DFT results

TiGaAl [I4₁/amd], manganese incorporated on the titanium sublattice (Mn_Ti), 1 of 8 replaced / PBEsol / substitution energy: 1.34 eV
AgCdGaTe₃ [Cm] / HISS+SOC / calculated lowest direct bandgap: 0.834 eV / direction-averaged hole mass m_h (harmonic mean): 0.177 m_e
Mg2Sc3Ag [P4/mmm] / optB88-vdW / density of states N(E) averaged over approximately E_F ± 0.4 eV: 1.116 states/eV per atom
ZrNi2 [Fd-3m] / HSE06 (remark: doubtful: it includes the strain energy of another functional's geometry) / formation energy from the elements: -0.30 eV per atom
Mn [I4̄3m], substitutional zinc impurity (Zn_Mn) (site 3 of 4), 1 of 29 replaced / r²SCAN (remark: doubtful: the cells may be in different spin or electronic states, so their differences needn't come from the stated change) / net spin magnetisation per cell: 31.98 μ_B / maximum spin magnetic moment on a single atom: 4.146 μ_B
MgCd₄Se₂Te₃ [Cm], neutral vacant selenium site (Va_Se) (site 2 of 2), 30-atom cell, chemical potentials of the pure elements / AM05 (remark: doubtful: it includes the strain energy of another functional's geometry) / defect formation energy: 2.94 eV
HfRhAl(100) surface [Pnma], t_film = 12.6 Å / rev-vdW-DF2 (remark: doubtful: it includes the strain energy of another functional's geometry) / surface energy σ: 2.16 J/m²
VP4, (001) film, about 8 Å thick, with As for the outermost P / r²SCAN / density of states N(E) averaged over approximately E_F ± 0.2 eV: 0.435 states/eV per atom
In₅Ga₃Se₇S [P1], neutral selenium self-interstitial (Seᵢ), 32-atom cell, chemical potentials of the pure elements / r2SCAN+D3(BJ) / defect formation energy: 1.99 eV
Sc₂GeTe₄(100) surface [I4̄m2], t_film = 5.8 Å / PET-OMat-S (machine-learned potential) / surface energy σ: 0.13 J/m²
HfZr₄C₄N(110) surface [I4/mmm], t_film = 9.3 Å / r2SCAN+SOC / work function φ: 3.48 eV
WPt [Amm2] / HSE06 / density of states N(E) averaged over approximately E_F ± 0.4 eV: 0.413 states/eV per atom
Y₂Ni₃TiGe₄ [C222], gallium incorporated on the germanium sublattice (Ga_Ge) (site 1 of 3), 1 of 12 replaced / r²SCAN / density of states N(E) averaged over approximately E_F ± 0.4 eV: 0.471 states/eV per atom
CoPdSi4 [R-3m], (11-20) surface, 3.9 Å film / r²SCAN / surface energy σ: 1.37 J/m²
In₆PAs₅ [R3], neutral arsenic antisite on the indium site (As_In) (site 4 of 4), 48-atom cell, chemical potentials of the pure elements / PET-OMat-S (machine-learned potential) / defect formation energy: 1.38 eV
CuIn₅S₄Se₄ [P4̄2m], neutral sulfur antisite on the selenium site (S_Se), 28-atom cell, chemical potentials of the pure elements / r2SCAN+D3(BJ)-ATM / defect formation energy: -0.20 eV
Co₂PtNi₈(001) surface [C2/m], t_film = 10.7 Å / HSE06 / calculated band gap: 0.00 eV
Mo₂Ru₃Ni(112̄0) surface [P3m1], t_film = 6.8 Å / r2SCAN+rVV10 / surface energy σ: 3.22 J/m²
Cd₂P₃I(010) surface [C2/c], t_film = 4.6 Å / r²SCAN / surface energy σ: 0.72 J/m²
L10 TaIr / PBEsol / volume per atom: 15.6 Å^3/atom; vs measured: TaIr (Pmma): volume = 15.47 Å³/atom (diffraction)
Li14Mn2O9 [P-3] / r²SCAN / formation energy from the elements: -1.93 eV per atom
Mg₂Cd₂S₃Se [Cm] / PBEsol / lowest optical phonon frequency at Γ (imaginary shown as negative): 39.22 1/cm
Y8ZnAs3Te4 [R-3m], Si substituting for As, 1 in 6 / PBEsol / substitution energy: 1.59 eV
Hf₃NiGe₂(001) surface [Pnma], t_film = 10.2 Å / r²SCAN / surface energy σ: 1.93 J/m²
YCu₄(001) surface [I4/mmm], t_film = 8.9 Å / PBEsol / density of states N(E) averaged over approximately E_F ± 0.2 eV: 0.560 states/eV per atom
MgAg₂SnSe₄ [I4̄], bismuth incorporated on the tin sublattice (Bi_Sn), 1 of 4 replaced / r2SCAN+SOC (remark: doubtful: it includes the strain energy of another functional's geometry) / substitution energy: 1.45 eV
LaYSbO2 [I4mm], neutral Sb vacancy, 25-atom cell / HSE06 (remark: doubtful: the cell's symmetry or starting geometry may have kept it from a lower structure) / density of states N(E) averaged over approximately E_F ± 0.4 eV: 0.202 states/eV per atom
Ca₂Ni₄PAs₃ [C222], tin incorporated on the arsenic sublattice (Sn_As) (4-fold site), 1 of 9 replaced / r²SCAN / density of states N(E) averaged over approximately E_F ± 0.4 eV: 0.556 states/eV per atom
Zr₂PdH₂ [I4/mmm] / r²SCAN / calculated band gap: 0.00 eV
KSrBr₃ [Cmcm] / HSE06 / formation energy from the elements: -2.20 eV per atom
BaAl₄S₇ [Pmn2₁] / DD-RSH-CAM / calculated largest gap near E_F: 4.963 eV / calculated highest occupied to lowest unoccupied eigenvalue gap: 4.963 eV
TiVMn₂S₈ [P1̄] / vdW-DF-cx / magnetic moment: 0.55 μ_B/atom